Au6 Mg1 Ta1 in P4/mmm, (100) biaxial strain, ε = +2.4%
functional: LDA
density of states within about 0.2 eV of the Fermi level: 0.573 states/eV per atom

Al1 Fe1 in Pnma
functional: v2-sregTM
density of states within about 0.2 eV of the Fermi level: 0.602 states/eV per atom
spin polarisation near the Fermi level: -37.15 %
largest spin moment on one atom: 2.090 μB
measured: Al1 Fe1 (Pm-3m): ordered moment 0 μB (for Fe)

Ir1 Mn3 in P63/mmc, at p = 2 GPa
functional: EV93
density of states within about 0.2 eV of the Fermi level: 1.078 states/eV per atom

Hg2 Mg1 Te3 in P-3m1
functional: PBEsol
density of states within about 0.2 eV of the Fermi level: 0.540 states/eV per atom

Al3 Re1 Si2 Zr3 in P-62m
functional: HSE06
density of states within about 0.2 eV of the Fermi level: 0.423 states/eV per atom
shear modulus (Hill average): 89.53 GPa
Young's modulus (Hill average): 218.3 GPa
elastic constant C11: 220.8 GPa
elastic constant C12: 60.97 GPa
elastic constant C13: 88.06 GPa

Co1 Mn1 Si2 Zr1 in I-4m2
functional: HSE12s
density of states within about 0.2 eV of the Fermi level: 0.206 states/eV per atom
spin polarisation near the Fermi level: 17.27 %
largest spin moment on one atom: 3.625 μB

Au1 Ga1 Sr2 in R3m
functional: TPSS
density of states within about 0.2 eV of the Fermi level: 0.771 states/eV per atom
mean Fermi velocity: 3.574 10⁵ m/s

Ca1 Ge2 Rh3 in P6/mmm, uniaxial [0001] strain of -3%
functional: r2SCAN
remark: doubtful: the k-mesh, or the interpolation on it, may be too coarse
density of states within about 0.2 eV of the Fermi level: 0.299 states/eV per atom

Al1 La1 Ni1 in P-62m, (0001) biaxial strain, ε = +2.4%
functional: r2SCAN
density of states within about 0.2 eV of the Fermi level: 0.778 states/eV per atom
energy relative to the unstrained cell: 5.335 meV/atom
mean in-plane stress, positive in tension: 1.224 GPa

ThCr2Si2-type BaPd2As2, at p = 3 GPa
functional: HSE06
density of states within about 0.2 eV of the Fermi level: 0.349 states/eV per atom

Bi1 Cu1 Fe1 in P4/nmm, uniaxial [001] strain of +1.6%
functional: r2SCAN
density of states within about 0.2 eV of the Fermi level: 0.408 states/eV per atom
spin polarisation near the Fermi level: -23.46 %
largest spin moment on one atom: 2.969 μB
orbital moment of the most magnetic element: 0.099 μB
energy relative to the unstrained cell: 0.676 meV/atom
uniaxial stress, positive in tension: 0.560 GPa

La1 Mg4 Sr3 in P4/mmm
functional: PBEsol
density of states within about 0.2 eV of the Fermi level: 0.937 states/eV per atom

Br3 Co1 K1 in P63/mmc, ferromagnetic configuration
functional: PBEsol+SOC
density of states within about 0.2 eV of the Fermi level: 0.881 states/eV per atom
largest spin moment on one atom: 2.397 μB
largest orbital moment on one atom, in size: 0.283 μB

Cu2 Sn2 Y1 in P4/nmm
functional: HSEsol
density of states within about 0.2 eV of the Fermi level: 0.250 states/eV per atom

Mg5 Sc1 in Cm, at p = 1 GPa
functional: LDA
density of states within about 0.2 eV of the Fermi level: 0.698 states/eV per atom

L12-ordered CoPt3
functional: AM05
density of states within about 0.2 eV of the Fermi level: 1.363 states/eV per atom
mean Fermi velocity: 3.390 10⁵ m/s
spin polarisation near the Fermi level: -40.17 %
largest spin moment on one atom: 1.894 μB
measured: ordered moment 1.64 μB (L1_2 ordered, for Co, bulk, chemically ordered, polarized neutron scattering)

Ca1 Co1 P2 Rh1 in I-4m2, at p = 16 GPa
functional: HSE06
density of states within about 0.2 eV of the Fermi level: 0.241 states/eV per atom
spin polarisation near the Fermi level: 13.97 %
largest spin moment on one atom: 1.125 μB

L10 NiPt in P4/mmm
functional: r2SCAN+rVV10
density of states within about 0.2 eV of the Fermi level: 0.989 states/eV per atom
mean Fermi velocity: 4.150 10⁵ m/s
spin polarisation near the Fermi level: -61.41 %
largest spin moment on one atom: 0.937 μB
measured: Ni0.5Pt0.5 (alloy, Fm-3m): ordered moment 0.28 μB (for Ni, magnetic diffuse neutron scattering)

Al1 Co2 Ga1 Pd2 Re2 in P-4m2
functional: r2SCAN+rVV10
density of states within about 0.2 eV of the Fermi level: 0.537 states/eV per atom
spin polarisation near the Fermi level: -5.89 %
largest spin moment on one atom: 1.532 μB

Cu1 Mn1 Si4 Y2 in Amm2, in the La2MnCuSi4 lattice
functional: MS-B86bl
density of states within about 0.2 eV of the Fermi level: 0.415 states/eV per atom
spin polarisation near the Fermi level: -23.97 %
largest spin moment on one atom: 2.240 μB

Ga3 Pd2 Rh1 Y3 in P-62m, in the Sc3RhPd2Ga3 lattice
functional: OFR2
density of states within about 0.2 eV of the Fermi level: 0.579 states/eV per atom

Fe1 O6 Sc2 V1 in R3, (0001) biaxial strain, ε = -2.4%
functional: vdW-DF-C09
density of states within about 0.2 eV of the Fermi level: 0.973 states/eV per atom
spin polarisation near the Fermi level: -2.86 %
largest spin moment on one atom: 3.414 μB

Ca1 Ir1 Pb2 in Cmcm, under biaxial strain of +2% in the (001) plane, other dimensions fixed
functional: HSE06
density of states within about 0.2 eV of the Fermi level: 0.411 states/eV per atom
energy relative to the unstrained cell: 8.810 meV/atom
mean in-plane stress, positive in tension: 2.797 GPa

Ni3 Sb4 Sr2 in P-4m2
functional: PBEsol
density of states within about 0.2 eV of the Fermi level: 0.477 states/eV per atom